Calculated properties

1. Ca<sub>2</sub>Pt<sub>4</sub>Zn<sub>3</sub>Sn (space group No. 115), Al<sub>Zn</sub> defect (5-fold site), 1-in-12 replacement: HSE06 DOS near E<sub>F</sub> (about ±0.4 eV) 0.284 states/eV per atom
2. AlB<sub>3</sub>N<sub>2</sub>P<sub>2</sub> (space group No. 8), atomically thin sheet, 1 layer thick: HSE12 absorbed-to-incident intensity ratio I<sub>abs</sub>/I<sub>0</sub> at 589 nm (free-standing film) 0.000 %, absorbed-to-incident intensity ratio I<sub>abs</sub>/I<sub>0</sub> at 193 nm (free-standing film) 14.48 %
3. Sr<sub>6</sub>RhGa<sub>2</sub> (space group No. 157), neutral Vac<sub>Ga</sub> defect, 27 atoms per supercell: optB88-vdW DOS near E<sub>F</sub> (about ±0.4 eV) 0.802 states/eV per atom
4. LaRu<sub>2</sub>In<sub>2</sub>B (space group No. 123), neutral He<sub>i</sub> defect, 24-atom cell, chemical potentials of the pure elements: HSE06 (remark: doubtful: it includes the strain energy of another functional's geometry) formation energy 1.88 eV
5. trigonal HfSnTe₄ (space group P3m1), Bi dopant on a Te site (Bi_Te) (site 3 of 4), 1 in every 16 substituted: r²SCAN DOS near E<sub>F</sub> (about ±0.4 eV) 0.354 states/eV per atom
6. RbLiPbCl<sub>6</sub> (space group No. 149), neutral Cl<sub>i</sub> defect, 27 atoms per supercell: vdW-DF2 net spin magnetisation per cell 1 μ_B, largest atomic spin magnetic moment 0.185 μ_B
7. Fr2ZnF5 (space group P4/mmm), neutral F vacancy (5-fold site), 32-atom cell, from the pure elements: SCAN+rVV10 (remark: doubtful: it includes the strain energy of another functional's geometry) formation energy 0.61 eV
8. LaYO<sub>3</sub> (space group No. 156), neutral Vac<sub>La</sub> defect, 30 atoms per supercell: WC net spin magnetisation per cell 3 μ_B, largest atomic spin magnetic moment 0.279 μ_B
9. Sc5GeTe5 (space group C2/m), (100) surface, 12.1 Å film: GGA-PBEsol surface energy σ 1.02 J/m²
10. ordered In<sub>0.5</sub>Al<sub>0.5</sub>Cl<sub>3</sub>, S<sub>Cl</sub> defect in a sheet, 1-in-24 replacement: GGA-PBEsol net spin magnetisation per cell 1 μ_B, largest atomic spin magnetic moment 0.616 μ_B
11. GaSb (space group P42/mnm), neutral Sb vacancy, 32-atom cell: LDA calculated gap between the highest occupied and lowest unoccupied levels 0.000 eV
12. ordered SrPb<sub>2</sub>O<sub>2</sub>Br<sub>1.5</sub>Cl<sub>0.5</sub> (space group No. 1): r2SCAN+rVV10 cell volume per atom 25.0 Å³/atom
13. La<sub>8</sub>Rh<sub>5</sub>Ag (space group No. 82): r2SCAN-L DOS near E<sub>F</sub> (about ±0.4 eV) 0.662 states/eV per atom
14. (101)-oriented Mg<sub>3</sub>PtPd<sub>2</sub> surface (space group No. 123), film thickness 11.5 Å: SevenNet-l3i5 (machine-learned potential) surface energy σ 1.30 J/m²
15. V<sub>3</sub>WAl<sub>2</sub>C<sub>2</sub> (space group No. 156): r²SCAN a-axis lattice constant 2.921 Å, cell parameter along the c axis 13.21 Å, mass per unit volume 7.057 g/cc, mean nearest-neighbour (NN) spacing 2.202 Å, minimum atomic pair distance r<sub>min</sub> 2.005 Å
16. Ag<sub>4</sub>Al<sub>3</sub> (space group No. 12): GGA-PBEsol DOS near E<sub>F</sub> (about ±0.2 eV) 0.294 states/eV per atom
17. (110)-oriented Sc<sub>5</sub>RhGa<sub>4</sub> surface (space group No. 123), film thickness 7.0 Å: r²SCAN calculated bandgap 0.00 eV
18. Ti<sub>2</sub>Pt<sub>3</sub>S<sub>5</sub>Se<sub>5</sub> (space group No. 1), Bi<sub>Ti</sub> defect (next to 3 S and 3 Se), 1-in-4 replacement: HSE06+D3(BJ) (remark: doubtful: it includes the strain energy of another functional's geometry) substitution energy E<sub>sub</sub> 4.13 eV
19. ilmenite-type ZnSnO<sub>3</sub>, As<sub>Zn</sub> defect, 1-in-8 replacement: HSE06 (remark: doubtful: it includes the strain energy of another functional's geometry) substitution energy E<sub>sub</sub> 4.01 eV
20. (100)-oriented Sr<sub>2</sub>Cu<sub>3</sub>O<sub>5</sub> surface (space group No. 65), film thickness 3.9 Å: MACE-MPA-0 (machine-learned potential) surface energy σ 0.88 J/m²
21. Cs2PbCrCl6 (space group I4/m), Bi substituting for Pb, 1 in 4: MS-PBEl DOS near E<sub>F</sub> (about ±0.4 eV) 0.164 states/eV per atom, spin polarization around the Fermi energy 99.86 %, net spin magnetisation per cell 17 μ_B, largest atomic spin magnetic moment 3.769 μ_B
22. (110)-oriented TiMnIrSn surface (space group No. 216), film thickness 6.5 Å: r2SCAN+rVV10 (remark: doubtful) calculated bandgap 0.00 eV
23. (11-20)-oriented Ag<sub>2</sub>PdSn surface (space group No. 187), film thickness 4.5 Å: GGA-PBEsol (remark: doubtful) DOS near E<sub>F</sub> (about ±0.2 eV) 0.540 states/eV per atom
24. rock-salt ZrN (space group No. 225), O<sub>N</sub> defect, 1-in-16 replacement: r²SCAN DOS near E<sub>F</sub> (about ±0.4 eV) 0.311 states/eV per atom
25. ordered Hf<sub>0.25</sub>Zr<sub>0.75</sub>S<sub>1.5</sub>Se<sub>0.5</sub> (space group No. 10): TASK calculated max. energy gap near E<sub>F</sub> 1.321 eV, calculated gap between the highest occupied and lowest unoccupied levels 1.321 eV
26. ordered NbSe<sub>1.75</sub>S<sub>0.25</sub> (space group No. 156): r2SCAN+D3(BJ) DOS near E<sub>F</sub> (about ±0.4 eV) 0.535 states/eV per atom, ΔH<sub>mix</sub> relative to NbSe<sub>2</sub> (P-3m1) and NbS<sub>2</sub> (P-3m1) 0.512 meV/atom
27. Ca<sub>2</sub>GeS<sub>4</sub> (space group No. 40), Sn<sub>Ge</sub> defect, 1-in-4 replacement: vdW-DF-cx (remark: doubtful: it includes the strain energy of another functional's geometry) substitution energy E<sub>sub</sub> 0.27 eV
28. MgHf<sub>2</sub>Zr (space group No. 99): r2SCAN+SOC DOS near E<sub>F</sub> (about ±0.2 eV) 0.904 states/eV per atom, Fermi velocity averaged over the Fermi surface 2.743 10⁵ m/s
29. YGeBi (space group No. 63): GGA-PBEsol cell volume per atom 24.7 Å³/atom
30. (010)-oriented Cs<sub>2</sub>BeO<sub>2</sub> surface (space group No. 12), film thickness 5.9 Å: HSEsol calculated bandgap 2.83 eV
31. Lu<sub>2</sub>Si<sub>2</sub>O<sub>7</sub> (space group No. 12): r2SCAN-L cell volume per atom 12.6 Å³/atom [experimental value: volume = 12.51 Å³/atom (293 K, diffraction)]
32. La<sub>8</sub>Si<sub>5</sub>As (space group No. 82): r2SCAN+SOC DOS near E<sub>F</sub> (about ±0.4 eV) 0.623 states/eV per atom